DFT results

| compound | space group | case | functional | result | measured |
|---|---|---|---|---|---|
| ordered In0.75Al0.25Sb | Pm | neutral indium on the aluminum site (In(Al)), 32-atom supercell, referenced to the pure elements | DFT-PBEsol | formation energy 0.05 eV | - |
| CaAgP | P-62m | - | MACE-MPA-0+D3(BJ) (machine-learned potential) | cell volume per atom 19.3 Å³/atom | volume = 19.93 Å³/atom (diffraction) |